Simulation summary

| compound | symmetry | functional | volume [Å^3/atom] | measured |
|---|---|---|---|---|
| Pt2Te3 | R-3m | PBE+D3(BJ) | 23.3 | volume 23.54 Å³/atom (diffraction) |